Calculated properties

DFT-HSE06 predicts that ordered Hg₀.₄Zn₀.₆S₀.₄Te₀.₆ (R3m) has a V/N of 28 Å³ per atom. DFT-PBEsol gives ordered Sn₀.₃Ge₀.₁Si₀.₆ (R3m) a V/N of 24 Å³ per atom. DFT-PBEsol gives YCuOSe (P4/nmm) (external pressure of 5 GPa) a V/N of 15 Å³ per atom. DFT-r2SCAN gives LiBa2AgAs2 (P-6m2) a V/N of 28 Å³ per atom. LAK predicts that wurtzite MgTe (P6₃mc) (ε_[11-20] = -1%, uniaxial) has a V/N of 35 Å³ per atom. When unstrained MgTe (P63mc) is measured, the volume is 32.42 Å³/atom (diffraction). SevenNet-0+D3(BJ) (machine-learned potential) gives GaB₃As₃Sb (P3m1) a V/N of 17 Å³ per atom. SevenNet-0 (machine-learned potential) gives NiGaO₃ (P6₃/mmc) (+0.5% isotropic strain within the (11-20) plane) a V/N of 10 Å³ per atom. SCAN predicts that NbRuPdCu (Pmmm) has a V/N of 14 Å³ per atom. DFT-PBEsol gives IrRhPt10 (C2/m) a V/N of 15 Å³ per atom. mBEEF predicts that Ba₃GeS₂O₃ (R3m) has a V/N of 25 Å³ per atom. DFT-PBEsol predicts that Cs₃TlF₄ (R3m) (-2% isotropic strain within the (0001) plane) has a V/N of 25 Å³ per atom. DFT (LDA) predicts that CsNa2TaS4 (I-42m) has a V/N of 27 Å³ per atom. DFT-HSE06 predicts that Pt₄GaSi (P4/mmm) has a V/N of 16 Å³ per atom. r²SCAN+rVV10 predicts that MnNi3S4 (P-43m) has a V/N of 16 Å³ per atom. MS1 predicts that Mg₂GeO₄ (Cmc2₁) has a V/N of 9 Å³ per atom. Experiment gives Mg2GeO4 (Fd-3m) a volume of 10.01 Å³/atom (diffraction). DFT-PBEsol gives C54-TiSi₂ (+2% isotropic strain within the (010) plane) a V/N of 14 Å³ per atom. Experimentally, unstrained TiSi2 (Fddd) has a volume of 14.14 Å³/atom (diffraction).